Calculations on LiBa4Ta3O12 (Im-3m) with r2SCAN yield a volume of 13.9 Å³/atom. Experimentally, LiBa4Ta3O12 (P63mc) has a volume of 13.91 Å³/atom (diffraction). With r2SCAN, we obtain for Ni3Ga (P63/mmc) (elements: metals) a lowest antisite pair formation energy of 0.96 eV.